B2PSb in R3m by r2SCAN+D4 -> CBM effective mass 0.31 m0
TiNi in P4/nmm by MACE-MPA-0 (machine-learned potential) -> atomic volume 13.6 Å3/atom [lab value: TiNi (P21/m): volume 13.69 Å³/atom (diffraction)]
calcium difluoride (CaF₂) in Fm3̄m, pressure: 8 GPa by PBE+D3(BJ) -> hole conductivity effective mass (directional harmonic mean) 1.832 m0
HfNb2CN2 in P-3m1 by PBEsol -> c33 474.4 GPa, c44 217.0 GPa, polarization-averaged intraband plasma energy 7.204 eV, ω_p (basal plane) 7.384 eV, Drude plasma frequency for light polarized along c 6.830 eV, orientationally averaged ρλ figure of merit 7.551 10⁻¹⁶ Ω m²